DFT results

Formula  Symmetry  Case  observed  Theory  Remark  Computed band gap [eV]
Y2AgGe  No. 38  with the lattice vectors of Y2AgSi  -  HSE  -  0.00
TaW2  No. 67  -  -  HSE  -  0.00
Pt2Cu5Ag  No. 139  -  -  HSE  -  0.00
FeS  No. 129  -  FeS (hexagonal troilite, P-62c): band gap = 0.04 eV  HISS  -  0.00
SnFBr  C2/m  at 4 GPa  -  HSE  -  2.76
Ta2NbTiS8  No. 25  -  -  HSE03  -  0.00
HfZr2CN2  No. 71  -  -  HSE  -  0.00
NiCuAl2  No. 225  -  -  DFT-LDA  -  0.00
CaCuTeF  No. 129  (001) in-plane biaxial strain of -0.75%  -  HSE  -  2.70
2H-TaSe2  -  -0.8% uniaxial strain parallel to [1-100]  unstrained TaSe2 (P63/mmc): band gap = 0 eV (a metal, no gap)  rVV10  -  0.00
SbGaN2  No. 160  -  -  r²SCAN  doubtful: it relaxed to a cell whose proportions differ from the given one's by over 8%  0.00
Mg3ZnO4  Pmm2  -1.5% biaxial strain in the (001) plane  -  DFT-LDA  -  1.88
TiTaPtAl5  No. 123  -  -  GGA-PBEsol  -  0.00
In2Al5P3As4  No. 160  -  -  r²SCAN50  -  3.51
AgCuF6  No. 148  -  -  HISS  -  3.55
SrAl2B2O7  No. 155  -  -  HSE12s  -  6.65